DFT results

DFT-PBEsol predicts that Cu2ZnSiS2Se2 in Fmm2 (at 12 GPa) has a conduction-band effective mass of 0.19 m_e. DFT (r2SCAN) gives intermetallic Ni13CoIr2 in No. 123 (remark: without LO-TO splitting) a maximum zone-center phonon frequency (no LO-TO splitting) of 308 cm⁻¹. DFT-PBEsol gives the cesium niobium oxide Cs3NbO4 in No. 121 (keeping the Rb3NbO4 lattice) a computed energy gap of 3.46 eV. DFT-PBEsol gives intermetallic PuIn2 in No. 191 (remark: not the ground state) a minimum optical phonon frequency ω_min at the Γ point (imaginary modes negative) of 56.39 cm⁻¹. SCAN gives Ti4RuAu in P4/mmm (remark: doubtful: it includes the strain energy of another functional's geometry) a heat of formation of -0.56 eV per atom. DFT (r2SCAN) predicts that Ca2Ta2O7 in Fd-3m (+0.5% uniaxial strain along [110]) has a conduction-band effective mass of 0.71 m_e. DFT (r2SCAN) predicts that the magnesium indium bromide MgInBr3 in No. 62 has a heat of formation of -1.44 eV per atom. rev-vdW-DF2 predicts that HfNI in No. 129 has a crystal density of 8.178 g/cm3, a mean nearest-neighbor separation of 2.515 Å, a unit-cell parameter a of 3.762 Å, a lattice parameter c of 9.166 Å and a mean distance d_avg of the 4 nearest atoms from the Hf site of 2.112 Å. PET-OMAD-S (machine-learned potential) predicts that intermetallic Ca3Au2AgAl3 in No. 189 has a mean atomic volume of 20.9 Å3/atom. hybrid DFT (HSE06) predicts that HfMn2As2 in I4/mmm (+0.5% biaxial strain in the (110) plane) has a mean atomic volume of 14.6 Å3/atom. SevenNet-0 (machine-learned potential) predicts that the palladium silver telluride Pd5Ag2Te in No. 107 has a Hill-averaged shear modulus GH of 19.80 GPa, a modulus of elasticity (Hill average) of 56.08 GPa, a second-order elastic constant C11 of 112.4 GPa, a second-order elastic constant C12 of 107.9 GPa, a second-order elastic constant C13 of 105.4 GPa and a second-order elastic constant C33 of 163.8 GPa. MACE-MPA-0 (machine-learned potential) predicts that intermetallic Ti2Co3NiAl10 in No. 38 (+1.6% [010] uniaxial strain) has a mean atomic volume of 13.9 Å3/atom. hybrid DFT (HSE06) predicts that Pt6AlIn in P4/mmm (P4/mmm order with 67% unlike pairs) (remark: doubtful: it includes the strain energy of another functional's geometry) has an energy per atom referenced to the Fm-3m atomic arrangement of -12.43 meV/atom. In the lab, unstrained GaTe (C2/m) shows a volume of 29.94 Å³/atom (diffraction). rSCAN gives NaCl-type GaTe (-0.75% [001] uniaxial strain) a mean atomic volume of 24.9 Å3/atom. hybrid DFT (HSE06) gives ordered Ga0.8Al0.2As0.4Sb0.6 in No. 44 (biaxial ε∥ = +2%, (100) plane) a computed minimum direct energy gap of 0.544 eV, an energy relative to the unstrained structure of 8.404 meV/atom and an average in-plane stress (σxx + σyy)/2 (tensile > 0) of 2.554 GPa. SCAN+rVV10 predicts that NTe in Cmcm (started as Cmcm) has a mean atomic volume of 18.9 Å3/atom. PET-OMAD-S (machine-learned potential) predicts that Na2MgZrSeS3 in C2/m (C2/m order with 44% unlike pairs) has an energy per atom referenced to the Pm atomic arrangement of -0.172 meV/atom. WC predicts that Zr6SiAs2 in No. 189 has an electronic DOS in a window of about ±0.2 eV centered on the Fermi energy of 0.361 states/eV per atom. PET-OMat-S (machine-learned potential) gives intermetallic NbWRh6 in No. 164 a Hill-averaged shear modulus GH of 123.0 GPa, a modulus of elasticity (Hill average) of 318.2 GPa, a second-order elastic constant C11 of 431.5 GPa, a second-order elastic constant C12 of 153.8 GPa, a second-order elastic constant C13 of 166.6 GPa and a second-order elastic constant C33 of 477.2 GPa. hybrid DFT (HSE06) gives ordered Cd0.5Zn0.5Te in No. 33 a mean atomic volume of 32.0 Å3/atom. MGGAC predicts that BaCa2Hg4 in Immm has a computed energy gap of 0.00 eV. DFT (r2SCAN) predicts that intermetallic Ta2V3W in No. 166 ((11-20) biaxial strain, ε∥ = +2%, ε⊥ = 0) (remark: doubtful: the average over energy may be far from the value at the Fermi level itself, and can even change the other way) has an electronic DOS in a window of about ±0.2 eV centered on the Fermi energy of 0.559 states/eV per atom. r2SCAN+SOC predicts that InAl2P2Sb in No. 44 has a mean atomic volume of 24.8 Å3/atom. In experiments on unstrained Si3N4 (amorphous), the refractive index is 2.05. In experiments on unstrained Si3N4 (phase not stated), the electronic permittivity is 4. DFT-PBEsol gives willemite-II Si3N4 ((001) biaxial strain, ε∥ = +1.5%, ε⊥ = 0) a minimum optical phonon frequency ω_min at the Γ point (imaginary modes negative) of 272.1 cm⁻¹, a mean electronic dielectric constant ε∞ of 4.794, an orientationally averaged refractive index in the long-wavelength limit of 2.189 and a signed birefringence (nε − nω) of -0.006. DFT-PBEsol predicts that intermetallic RhAg6 in No. 139 has a minimum optical phonon frequency ω_min at the Γ point (imaginary modes negative) of 49.44 cm⁻¹. HSE12s predicts that intermetallic Ni4Cu3 in No. 139 (keeping the Zn4Cu3 lattice) (remark: doubtful: it relaxed to a cell whose proportions differ from the given one's by over 8%) has a magnetic moment of 0.56 μB/atom. DFT-PBEsol predicts that AlGa4NP4 in No. 160 has a mean atomic volume of 18.1 Å3/atom. EAM (force field) predicts that intermetallic CuNiAl12 in No. 148 (-1.5% strain along the [11-20] axis, no transverse cell relaxation) has an energy relative to the unstrained structure of 1.704 meV/atom and a uniaxial normal stress (compression negative) of -2.332 GPa. DFT (LDA) gives Zn3S2Se in No. 186 a computed energy gap of 1.43 eV. DFT (r2SCAN) gives intermetallic TiNi2Pt in No. 123 (biaxial ε∥ = +3%, (001) plane) (remark: doubtful: the average over energy may be far from the value at the Fermi level itself, and can even change the other way) an electronic DOS in a window of about ±0.2 eV centered on the Fermi energy of 0.508 states/eV per atom. As measured, Mn2CoSn (F-43m) at ambient pressure has a saturation moment per atom of 0.745 μB (polycrystal, 5 K, SQUID). DFT-PBEsol predicts that intermetallic Mn2CoSn in No. 216 (pressure: 20 GPa) has a magnetic moment of 0.75 μB/atom. optPBE-vdW predicts that intermetallic LaPd2Al2 in No. 129 (biaxial ε∥ = +1.5%, (001) plane) has a mean atomic volume of 20.3 Å3/atom.